* hexagonal ZnTaTi2C2 (space group P63/mmc): r2SCAN magnetic moment 0.00 μB/atom
* hexagonal Ru3Ta (space group P63/mmc): PBE magnetic moment 0.00 μB/atom
* orthorhombic VI3 (space group Fddd): r²SCAN+rVV10 magnetic moment 0.50 μB/atom [experiment: VI3 (R-3): saturation moment per atom 0.3 μB (magnetization)]
* trigonal W2TlNaCs2O8 (space group P3m1): HSE06 magnetic moment 0.00 μB/atom
* orthorhombic VSCl2 (space group Imm2): r²SCAN+U+rVV10 magnetic moment 0.00 μB/atom
* rhombohedral Mg17Sr2 (space group R-3m): r2SCAN magnetic moment 0.00 μB/atom
* rhombohedral Y6PoO12 (space group R-3): r2SCAN magnetic moment 0.00 μB/atom
* monoclinic TaLaRa2O6 (space group C2/m): r2SCAN magnetic moment 0.00 μB/atom
* BiMn2O2(PO4) (space group Cmcm): r²SCAN+U magnetic moment 0.00 μB/atom
* hexagonal HgCaSi (space group P63/mmc): r²SCAN+rVV10 magnetic moment 0.00 μB/atom
* triclinic Ta3Lu5O6N6 (space group P1): HSE06 magnetic moment 0.00 μB/atom
* hexagonal HfSr2GeO6 (space group P63/mmc): r²SCAN+rVV10 magnetic moment 0.00 μB/atom